Task: estimate the EAM (force field) result for NiPtCu2 [I4/mmm] (remark: without LO-TO splitting).
Answer: highest phonon wavenumber at q = 0 (without LO–TO splitting) 277 cm-1

Q: What does EAM (force field) give for hexagonal Co6TaTi [P-6m2] (remark: without LO-TO splitting)?
A: The highest phonon wavenumber at q = 0 (without LO–TO splitting) is 330 cm-1.

Q: What does PET-OMAD-S (machine-learned potential) give for MoP [P-6m2] (-0.5% uniaxial strain along [11-20]) (remark: without LO-TO splitting)?
A: The highest phonon wavenumber at q = 0 (without LO–TO splitting) is 402 cm-1.
When unstrained MoP (P-6m2) is measured, the highest zone-centre phonon is 409 cm⁻¹ (single crystal, Raman at room temperature).

Task: estimate the GGA-PBEsol result for hexagonal CrSi2 (remark: without LO-TO splitting).
Answer: highest phonon wavenumber at q = 0 (without LO–TO splitting) 483 cm-1
Experiment gives it a highest zone-centre phonon of 456 cm⁻¹ (the highest Raman-active mode, at 295 K, by Raman spectroscopy, on a single crystal).

Q: What does r2SCAN meta-GGA give for tetragonal PtRuSi2Ti [I-4m2] (using the ZrRuPtSi2 cell parameters) (remark: without LO-TO splitting)?
A: The highest phonon wavenumber at q = 0 (without LO–TO splitting) is 541 cm-1.

Q: What does DFT-LDA give for fluorite CdF2 (remark: without LO-TO splitting)?
A: The highest phonon wavenumber at q = 0 (without LO–TO splitting) is 321 cm-1.
Measurements on it find a highest zone-centre phonon of 315 cm⁻¹ (300 K, Raman scattering).

Task: estimate the GGA-PBEsol result for cubic GaLi2Pt [F-43m] (remark: without LO-TO splitting).
Answer: highest phonon wavenumber at q = 0 (without LO–TO splitting) 433 cm-1

Q: What does PET-MAD-S 1.6 (machine-learned potential) give for orthorhombic CHfTi [Cmmm] (remark: without LO-TO splitting)?
A: The highest phonon wavenumber at q = 0 (without LO–TO splitting) is 608 cm-1.

Task: estimate the GGA-PBEsol result for B2 ScCu [Pm-3m] (remark: without LO-TO splitting).
Answer: highest phonon wavenumber at q = 0 (without LO–TO splitting) 193 cm-1

Task: estimate the GGA-PBEsol result for cubic K2Pt [Fm-3m] (remark: without LO-TO splitting).
Answer: highest phonon wavenumber at q = 0 (without LO–TO splitting) 119 cm-1

Task: estimate the GGA-PBEsol result for FeAs2 [Pnnm] (remark: without LO-TO splitting).
Answer: highest phonon wavenumber at q = 0 (without LO–TO splitting) 342 cm-1

Q: What does GGA-PBEsol give for rhombohedral AlBP2 [R3m] (-2% uniaxial deformation along [11-20]) (remark: without LO-TO splitting)?
A: The highest phonon wavenumber at q = 0 (without LO–TO splitting) is 707 cm-1.

Task: estimate the DFT-LDA result for cubic CaF2 [Fm-3m] (remark: without LO-TO splitting).
Answer: highest phonon wavenumber at q = 0 (without LO–TO splitting) 343 cm-1
When it is measured, the highest zone-centre phonon is 320 cm⁻¹ (fluorite, Raman spectroscopy).

Q: What does GGA-PBEsol give for hexagonal PTa [P-6m2] (remark: without LO-TO splitting)?
A: The highest phonon wavenumber at q = 0 (without LO–TO splitting) is 367 cm-1.
In the lab, PTa (I41md) shows a highest zone-centre phonon of 411 cm⁻¹ (single crystal, Raman at room temperature).

Q: What does vdW-DF2 give for CaC2-type BaO2 (biaxially strained by -2.4% in the (001) plane) (remark: without LO-TO splitting)?
A: The highest phonon wavenumber at q = 0 (without LO–TO splitting) is 765 cm-1.
Experimentally, unstrained BaO2 (I4/mmm) has a highest zone-centre phonon of 843 cm⁻¹ (powder, Raman).

Q: What does GGA-PBEsol give for trigonal N2SiTa [P3m1] (remark: without LO-TO splitting)?
A: The highest phonon wavenumber at q = 0 (without LO–TO splitting) is 940 cm-1.